Computed values

[r2SCAN-L] (010)-oriented monoclinic Hg2Zn2STe3 surface [Cm, #8], 10.8 Å film: calculated electronic band gap = 1.1 eV
[HSE12s] cubic Mo3Rh [Pm-3n, #223]: calculated electronic band gap = 0.0 eV
[vdW-DF3-opt1] orthorhombic Cs2Cu2SSe [Amm2, #38]: calculated electronic band gap = 1.6 eV
[HISS] Hf3ZrC4 [P4/mmm], (110) surface, 11.6 Å film: calculated electronic band gap = 0.0 eV
[PBEsol] Sc4SbTe3 [I4/mmm], (100) surface, 11.6 Å film: calculated electronic band gap = 0.0 eV
[PBEsol] ScTe [P63/mmc], (11-20) surface, 4.1 Å film: calculated electronic band gap = 0.0 eV
[HSE06] Ba2AuO2Br [R-3m], (11-20) surface, 8.6 Å film: calculated electronic band gap = 3.3 eV
[HSE06+D3(BJ)] monoclinic Hf3TiBr10I2 [Cm, #8]: calculated electronic band gap = 0.7 eV
[r²SCAN] monoclinic SnPb4HgSe6 [C2, #5]: calculated electronic band gap = 0.1 eV
[HSE06] (110)-oriented tetragonal Zr2MnRh surface [P4/mmm, #123], 11.3 Å film: calculated electronic band gap = 0.0 eV
[HSE06] (10-10)-oriented rhombohedral Y4Ag2ZnAl surface [R-3m, #166], 4.4 Å film: calculated electronic band gap = 0.0 eV
[HSE06] Y4PdCu2Zn [R-3m]: calculated electronic band gap = 0.0 eV
[HISS+SOC] (100)-oriented monoclinic Ba2Cu2Cd2S5 surface [C2/m, #12], 19.9 Å film: calculated electronic band gap = 2.7 eV [experiment: bulk Ba2Cu2Cd2S5 (C2/m): band gap = 2.21 eV (UV-vis diffuse reflectance)]
[HSE12] (100)-oriented monoclinic Sr2In2Al surface [C2/m, #12], 10.4 Å film: calculated electronic band gap = 0.0 eV
[HSE12] Fr2Se, (110)-oriented film, about 15 Å thick, with Cs for the outermost Fr: calculated electronic band gap = 2.3 eV
[DD-RSH-CAM] LaTaO4 [C2/c]: calculated electronic band gap = 6.7 eV